{"compound": "orthorhombic LiO", "space_group": "No. 71", "method": "vdW-DF2", "volume [A^3/atom]": 9.0, "experiment": "LiO (P63/mmc): volume = 8.37 Å³/atom (diffraction)"}
{"compound": "hexagonal Al₃NP₂", "space_group": "No. 186", "system": "at 5 GPa", "method": "HSE06 hybrid DFT", "volume [A^3/atom]": 16.1}
{"compound": "monoclinic Cd₂K₂OSe₂", "space_group": "No. 12", "system": "+1.5% (010) biaxial strain", "method": "MS-PBEl", "volume [A^3/atom]": 27.6}
{"compound": "trigonal Sn₂ZrS₅Se", "space_group": "No. 156", "system": "+0.8% (0001) biaxial strain", "method": "SCAN+rVV10", "volume [A^3/atom]": 23.8}
{"compound": "tetragonal CuRbCs₄O₂Te", "space_group": "No. 123", "method": "HSE06 hybrid DFT", "volume [A^3/atom]": 37.1}
{"compound": "cubic PdIn₇Au₄", "space_group": "No. 215", "method": "HSE06 hybrid DFT", "volume [A^3/atom]": 23.0}
{"compound": "HfTiO4", "space_group": "I-4m2", "method": "MS-PBEl", "volume [A^3/atom]": 12.9}
{"compound": "rhombohedral Sn₂Pb₃SeTe₄", "space_group": "No. 166", "system": "-0.8% (112̄0) biaxial strain", "method": "DFT (PBEsol)", "volume [A^3/atom]": 31.1}
{"compound": "trigonal Ga₂In₂STe₃", "space_group": "No. 156", "system": "+3% (0001) biaxial strain", "method": "DFT-LDA", "volume [A^3/atom]": 30.5}
{"compound": "tetragonal PbSr₄Se₅", "space_group": "No. 87", "method": "DFT (PBEsol)", "volume [A^3/atom]": 29.5}
{"compound": "orthorhombic Ga₃NiLa₂", "space_group": "No. 25", "method": "r2SCAN meta-GGA", "volume [A^3/atom]": 22.6}
{"compound": "cubic Ni₅Nb", "space_group": "No. 216", "system": "at 2 GPa", "method": "r2SCAN meta-GGA", "volume [A^3/atom]": 11.5}